- AlBGaN3 (#156): r²SCAN0 calculated E_g 5.2 eV
- Bi2Sc2SeTe5, 2D sheet: PBEsol calculated min. direct gap 1.088 eV
- BaHI (#129), shear strain of +2.25% between the [100] and [001] directions: PBE CBM effective mass 0.59 m0
- AgAl (#59), (010) plane strained biaxially by +2.4%: PBE maximum first-shell bond length around silver 3.174 Å, strain along the (010) plane normal -3.411 %
- Sn5Si7 (P3m1): GFN1-xTB (tight binding) atomic volume 26 Å³ per atom
- Mo (#225): PET-OMAD-S (machine-learned potential) atomic volume 16 Å³ per atom [experimental value: Mo (Im-3m): volume = 15.57 Å³/atom (diffraction)]
- BiIn2P (#160), uniaxially strained by -1.6% along [11-20]: vdW-DF atomic volume 35 Å³ per atom
- GeO2PbTe (#107), same cell size and shape as PbSnO2Te: PBE electronic density of states near the Fermi level (within about 0.2 eV) 0.558 states/eV per atom